ordered Cs0.5Rb0.5H (space group P4/mmm) by DFT (PBEsol) -> Debye temperature derived from elastic moduli 195.2 K
alpha-hafnium by DFT (PBEsol) -> Debye temperature derived from elastic moduli 242.0 K; vs experiment: Debye temperature = 252 K (compiled low-temperature limit)